We ran HSE06+D3 on LiInI4O12 in P-1 and found that its calculated direct band gap is 4.818 eV. Experimentally, it has a band gap of 4.27 eV (optical diffuse reflectance).
We ran HISS on the (110) CsVCl6 surface in F-43m, #216 (10.6 Å film) and found that its calculated direct band gap is 2.515 eV.
We ran HSE06 on the (010) LaTaN2O surface in P21/m, #11 (7.8 Å film) and found that its calculated direct band gap is 3.748 eV. Experiment gives bulk LaTaN2O (alloy, Imma) a band gap of 2.0 eV (optical measurement).
We ran HSE06 on the (11-20) SrPdTe surface in P-6m2, #187 (6.9 Å film) and found that its calculated direct band gap is 1.204 eV.
When the (11-20) RbNaTlBi surface in R3m, #160 (5.3 Å film) is calculated with PBEsol, the calculated direct band gap is 0.774 eV.
We ran HISS+SOC on the (11-20) surface of Ga5N2P2Sb in R3m (5.5 Å film) and found that its calculated direct band gap is 0.903 eV.
We ran r2SCAN+D3(BJ)+SOC on a sheet of InBiS in C2/m (1 layer) and found that its calculated direct band gap is 1.128 eV.
We ran HISS on the (010) surface plane of scandium vanadate (ScVO4) in P2/c, #13 (10.4 Å film) and found that its calculated direct band gap is 4.535 eV. When bulk ScVO4 (I41/amd) is measured, the optical gap is 3.49 eV (77 K, lowest band of the luminescence excitation spectrum).
When Ga3Al3Sb2PAs3 in Cm, #8 is calculated with r2SCAN, the calculated direct band gap is 1.484 eV.
When the (100) ordered TlBr0.8I0.2 surface in C2/m, #12 (6.8 Å film) is calculated with HSE06, the calculated direct band gap is 3.161 eV.
We ran PBEsol on the (001) SrLa2SnO6 surface in P21/c, #14 (12.0 Å film) and found that its calculated direct band gap is 1.901 eV.
When an atomically thin sheet of aluminum trichloride (AlCl3) in R-3, #148 (4 layers) is calculated with HSE06+D3, the calculated direct band gap is 7.037 eV.
When the (001) surface plane of aluminium phosphide (AlP) in P42/mnm, #136 (7.8 Å film) is calculated with HISS, the calculated direct band gap is 3.339 eV. Experiment gives bulk AlP (F-43m) a smallest direct gap of 3.62 eV (experimental value from Madelung's handbook).
When the (100) surface of NaMg2AlS4 in I-42m (6.0 Å film) is calculated with HISS, the calculated direct band gap is 3.367 eV.
We ran r2SCAN+SOC on the (001) Li3Ba2NbN4 surface in C2/c, #15 (4.8 Å film) and found that its calculated direct band gap is 1.677 eV.
We ran HISS on Sn2OFBr in Cmme, #67 and found that its calculated direct band gap is 3.046 eV and its harmonic average of the effective mass of holes over crystal directions is 1.285 m_e.